DFT results

[DFT (LDA)] tetragonal TiSiC₂ (P4̄m2) (remark: doubtful: the gap is so narrow that the bands may be inverted): direction-averaged hole mass mh (harmonic mean) = 0.744 m₀
[DFT (r2SCAN)] antifluorite rubidium selenide, -2.25% biaxial strain in the (001) plane: average volume per atom = 42.3 Å³/atom [experiment: unstrained Rb2Se (Fm-3m): volume = 42.97 Å³/atom (diffraction)]